Simulation summary

| crystal | space group | case | functional | volume [Å³ per atom] | observed |
|---|---|---|---|---|---|
| epsilon-tantalum nitride | P-62m | (0001) plane strained biaxially by -2% | SevenNet-0 (machine-learned potential) | 11.3 | unstrained TaN (P-62m): volume 11.34 Å³/atom (diffraction) |
| Nb3NiSi4 | Pm | - | DFT (PBEsol) | 14.4 | - |
| Sn (tin) | Pm-3m | - | DFT-LDA | 27.0 | Sn (I41/amd): volume 27.06 Å³/atom (298 K, diffraction) |
| Pb<sub>2</sub>ZnSeTe<sub>2</sub> | P3m1 | - | PET-OMat-S (machine-learned potential) | 31.3 | - |
| MnTe (manganese telluride) | P6<sub>3</sub>/mmc | - | DFT (PBEsol) | 21.1 | MnTe (Fm-3m): volume 26.73 Å³/atom (diffraction) |
| 24R-silicon carbide | R3m | - | DFT (PBEsol) | 10.5 | volume 10.37 Å³/atom (24-layer polytype, diffraction) |
| ordered In<sub>0.5</sub>Ga<sub>0.5</sub>As | P3m1 | - | DFT-LDA | 24.8 | - |
| ordered Ga<sub>2</sub>S<sub>1.5</sub>Te<sub>1.5</sub> | Immm | pressure: 2 GPa | PET-OMat-S (machine-learned potential) | 22.1 | - |
| Zn<sub>3</sub>S<sub>2</sub>Se | Cm | -1.6% strain applied along the [100] axis | r2SCAN meta-GGA | 20.5 | - |
| AuCdSn2 | P-3m1 | - | PET-OMAD-S (machine-learned potential) | 24.5 | - |
| CsCuO<sub>2</sub> | Cmcm | - | DFT-LDA | 20.1 | volume 21.59 Å³/atom (diffraction) |
| LiZn<sub>3</sub>B | P6/mmm | pressure: 6 GPa | DFT (PBE) | 12.9 | - |